Formula & Space group & Case & expt. & Theory & Result \\
\hline
CuGaTeSe & No. 9 & temperature: 600, bands: hse06, carriers: holes, doping: 19 & - & phonons at Γ and the response to a field (r2SCAN+rVV10) & static dielectric constant used in AMSET 12.8; effective polar phonon energy 27 meV \\
Cs3In6Sb2As4 (0 0 1) surface & No. 71 & - & - & r2SCAN+rVV10 & surface formation energy 0.30 J/m2 \\
MnSe & No. 194 & - & MnSe (cubic, Fm-3m): formation enthalpy = -149 kJ/mol (298 K) & HSE06 & ΔEf -1.02 eV atom⁻¹ \\
OsCu5AgBe3 & No. 99 & - & - & LDA & ΔEf -0.03 eV atom⁻¹ \\
Ti7N8 & No. 225 & - & - & r2SCAN & ΔEf -1.83 eV atom⁻¹ \\
CuMgInTe3 & No. 8 & - & - & r2SCAN+rVV10 & atomic volume 31.0 A^3/atom \\
HfZr2N4 & C2/m & (203) surface & - & r2SCAN & surface formation energy 1.61 J/m2 \\
Tl4TiSnO6 & P21/m & - & - & r2SCAN+U & atomic volume 20.4 A^3/atom \\
Sc2GaAl5 & No. 123 & spin-orbit: if heavy & - & r2SCAN & r2SCAN square-wire resistivity ρ (w = 8 nm, T = 300 K, any SOC correction included) 27.2 micro-ohm cm; phonon-limited mass resistivity at 300 K 26.9 μΩ cm g/cm³ \\
WO3 & No. 109 & - & - & r2SCAN+U & net spin moment 0.00 μB/atom \\
orthorhombic perovskite CeMnO3 (1 2 1) surface & - & - & - & r2SCAN & vacuum work function 3.98 eV \\
Na2Cu2SeS & P-6m2 & - & - & r2SCAN+rVV10 with independent particles and HSE06's gap, at long wavelengths & zero-frequency birefringence at the independent-particle level 0.506; static refractive index in the independent-particle approximation 2.50 \\
RaNbO3 & Pm-3m & - & - & r2SCAN & incompressibility 181 GPa \\
CuO & No. 55 & - & CuO (C2/c): ordered moment = 0.6 μB (for Cu, approximate) & r2SCAN+U & largest site-resolved magnetic moment 0.64 μB; magnetization 0.00 T; energy change from FM to the most stable non-FM ordering -47 meV per magnetic atom \\
LiAg4 & I4/m & - & - & phonons alone in r2SCAN, at 300 K & r2SCAN electron mean free path at 300 K 31.5 nm \\
Pd2Ga2O7 & C2/m & temperature: 300 & - & Boltzmann equation in the hybrid HSE06 & mean phonon thermal conductivity at 300 K from Boltzmann transport with the HSE06 hybrid functional 21.29 W/(m·K); smallest principal value of the lattice thermal conductivity tensor at 300 K (HSE06) 4.27 W/(m·K); lattice thermal conductivity anisotropy κ_max/κ_min at 300 K (HSE06) 10.1; mode-averaged phonon linewidth normalized by frequency at 300 K with the HSE06 hybrid functional 0.9 %; coherence fraction κC/κL at 300 K (HSE06, BTE) 1.54 % \\
pyrite CoS2 & - & - & band gap = 0 eV (a metal, no gap) & r2SCAN & calculated Eg 0.00 eV \\
DyTm3Hg4 & No. 229 & - & - & r2SCAN & calculated density 12.55 g cm⁻³; E_compound − E_competing phases 1 meV per atom; density of states at the Fermi level 0.65 per eV per atom \\
Sr2PaP3 & No. 12 & - & - & DD-RSH-CAM with spin-orbit coupling & calculated Eg 1.23 eV \\
ZnHf4Se8 & No. 51 & - & - & r2SCAN+rVV10 & calculated density 7.53 g cm⁻³; E_compound − E_competing phases 49 meV per atom; cohesion energy 5.24 eV atom⁻¹; density of states at the Fermi level 0.41 per eV per atom \\
CuCrSnS3 & Pnma & - & - & r2SCAN+rVV10 & calculated density 4.90 g cm⁻³; E_compound − E_competing phases 86 meV per atom; cohesion energy 4.05 eV atom⁻¹ \\
Mg4VO5 & P-3m1 & - & - & r2SCAN+U & calculated density 4.01 g cm⁻³; E_compound − E_competing phases 6 meV per atom \\
ScTaC2 & No. 166 & - & - & r2SCAN & root mean square Fermi velocity 7.28 10⁵ m/s; plasma frequency for light polarized along a 3.83 eV; plasma frequency along the b axis 3.83 eV; plasma energy along the c direction 3.60 eV \\
Ga3SiAs3 & No. 146 & temperature: 300, bands: hse06, carriers: electrons, doping: 18 & - & strained cells' levels (r2SCAN, without spin-orbit coupling) & deformation potential constant E1 for electrons 7.8 eV \\